With HISS, we obtain for YTa2Ru3 [P4/mmm] a cell volume per atom of 17.1 A^3/atom.

With SCAN, we obtain for BaTiO3 [Amm2] a cell volume per atom of 12.9 A^3/atom. In experiments on it, the volume is 12.87 Å³/atom (diffraction).

Calculations on B2AsP [P-4m2, #115] (1 + 1 superlattice) with PBEsol yield a cell volume per atom of 12.6 A^3/atom.

Calculations on NaGaIn2F6 [R-3m, #166] with LDA yield a cell volume per atom of 13.9 A^3/atom.

With PBEsol, we obtain for GdScO2 [R-3m] a cell volume per atom of 17.0 A^3/atom.

Calculations on Hf4ZrS9Te [P3m1, #156] (+3% uniaxial strain along [11-20]) with r2SCAN+D3(BJ) yield a cell volume per atom of 23.6 A^3/atom.

With PBEsol, we obtain for WNi2 [Immm] (-1% biaxial strain in the (001) plane) a cell volume per atom of 11.9 A^3/atom.

Calculations on Cs2BaCd2Se4 [C2/m] (+3.6% uniaxial strain along [100]) with r2SCAN yield a cell volume per atom of 36.7 A^3/atom.

With r2SCAN, we obtain for Ca4O3F2 [C2/m, #12] a cell volume per atom of 15.3 A^3/atom.

Calculations on Ta2Si (ditantalum silicide) [P-3m1, #164] (-3% biaxial strain in the (10-10) plane) with rVV10 yield a cell volume per atom of 17.8 A^3/atom.

With r2SCAN, we obtain for In2Al2PSb3 [P3m1, #156] a cell volume per atom of 29.8 A^3/atom.

Calculations on cinnabar-phase cadmium telluride (+0.5% uniaxial strain along [1-100]) with LDA yield a cell volume per atom of 28.1 A^3/atom. As measured, unstrained CdTe (F-43m) has a volume of 34.01 Å³/atom (diffraction).

Calculations on Sr5TeSe4 [I4/mmm, #139] (at 1 GPa) with optB88-vdW yield a cell volume per atom of 31.6 A^3/atom.

With WC, we obtain for Hf2GaSi3 [R-3m, #166] a cell volume per atom of 15.6 A^3/atom.

Calculations on Sr2Sc3InO8 [Cm, #8] with PBEsol yield a cell volume per atom of 12.6 A^3/atom.

With MACE-MPA-0 (machine-learned potential), we obtain for RbGaGeBr5Cl [P1, #1] a cell volume per atom of 36.0 A^3/atom.